monoclinic Ga$_2$Al$_2$SiO$_8$ (001) [C2/m], 22.4 Å film by DFT-PBEsol -> CBM depth below vacuum 4.83 eV
BiTeCl [P63mc], neutral Bi-on-Te antisite, under -1% of biaxial strain in the (0001) plane (on the ordered crystal's own axes), 24-atom cell, from the pure elements by PET-OMat-S (machine-learned potential) (remark: doubtful: it includes the strain energy of another functional's geometry) -> formation energy E$_f$ 1.20 eV
trigonal ordered MgS$_{0.5}$Se$_{0.5}$ [P3m1], Br incorporated on the Se sublattice (site 1 of 2), 1 in 8 by SevenNet-l3i5 (machine-learned potential) -> substitution energy 0.05 eV
rhombohedral Li$_2$ZrMoO$_6$ [R-3] by DFT (LDA) -> bulk modulus B 145 GPa
rhombohedral sodium metaniobate [R3c], Li incorporated on the Na sublattice, 1 in 8 by DFT-PBE (remark: doubtful: it includes the strain energy of another functional's geometry) -> substitution energy -0.09 eV
cubic CoRuAl$_2$ [Fm-3m], neutral antisite Al on the Co sublattice, 32-atom cell by DFT-PBEsol -> electronic DOS in a window of about ±0.4 eV centered on the Fermi energy 0.329 states/eV per atom
trigonal BaSr$_2$Ti$_3$O$_9$ [P-3m1] by DFT-r2SCAN -> m$_e$* 0.61 m₀
TaNbW2S2O6 [Cm] by DFT-r2SCAN -> average distance between O and its 3 nearest neighbours 2.073 Å, average distance between S and its 3 nearest neighbours 2.385 Å
tetragonal AgCuAl (100) [I4mm], 14.2 Å film by EAM (force field) -> surface formation energy 1.27 J/m^2
CrB-type strontium monosilicide (001), 8.1 Å film by DFT-PBEsol (remark: doubtful: it includes the strain energy of another functional's geometry) -> surface formation energy 0.79 J/m^2
monoclinic ordered GaSe$_{0.25}$S$_{0.75}$ [Pm], neutral Ga interstitial, 32-atom cell, from the pure elements by PBE+D4 (remark: doubtful: it includes the strain energy of another functional's geometry) -> formation energy E$_f$ 2.13 eV
monoclinic VSnS$_3$Se [Cm] by PBE+D3(BJ) -> enthalpy of formation -0.58 eV/atom
chalcopyrite CGSe [I-42d], Zn incorporated on the Ga sublattice, 1 in 8 by MACE-MPA-0 (machine-learned potential) -> substitution energy 0.05 eV
orthorhombic InGa$_2$As$_3$ (100) [Imm2], 4.1 Å film by r2SCAN+D3(BJ)-ATM -> CBM depth below vacuum 3.51 eV
monoclinic Mg$_2$ZnCd$_3$O$_6$ [Cm] by PBE+D3 -> volume per atom 14.3 Å³/atom
BN [P-6m2], sheet, 2 layers by DFT-HSE06 -> calculated min. direct gap 5.924 eV [experiment: BN (hexagonal layered, P63/mmc): smallest direct gap = 6.36 eV (film, 300 K, photocurrent excitation spectroscopy)]
delta-tungsten monocarbide (11-20), 10.2 Å film by DFT-PBE -> mean nearest-neighbor separation 2.149 Å, film thickness (nucleus to nucleus) 8.565 Å, minimum atomic pair distance r$_{min}$ 2.045 Å
monoclinic GeZrO$_4$ [P2$_1$/m] by DFT-PBE -> volume per atom 12.0 Å³/atom [experiment: GeZrO4 (I41/a): volume = 10.41 Å³/atom (diffraction)]
tetragonal ordered CuS$_{0.5}$Te$_{0.5}$ [P4mm], 2D sheet, 1 layer by DFT (LDA) -> calculated E$_{gap}$ 0.00 eV
monoclinic ordered W$_{0.5}$Mo$_{0.5}$Te$_2$ [Pm] by vdW-DF (remark: doubtful: it relaxed to a cell whose proportions differ from the given one's by over 8%) -> volume per atom 29.6 Å³/atom
trigonal Si$_3$GeSn$_2$ (11-20) [P3m1], 8.4 Å film, hydrogen-capped by DFT-HSE06 -> CBM depth below vacuum 3.25 eV
hexagonal tantalum(III) nitride (10-10) [P6$_3$/mmc], 7.6 Å film by DFT-PBE -> electron work function 4.32 eV [experiment: TaN (phase not stated): work function = 4.3 eV (film, approximate, gate metal)]
trigonal strontium magnesium niobate [P-3m1] by DFT-PBE -> a 5.705 Å, c-axis length 7.004 Å, theoretical density 5.190 g/cm³, mean nearest-neighbor separation 2.145 Å, average distance between Sr and its 12 nearest neighbours 2.855 Å [experiment: a = 5.638, c = 6.92 Å (hexagonal perovskite, ceramic, 298 K), density = 5.378 g/cm³ (hexagonal perovskite, ceramic, X-ray density)]
orthorhombic TaVNbWO$_8$ (100) [Imm2], 10.0 Å film by DFT-r2SCAN -> calculated E$_{gap}$ 0.00 eV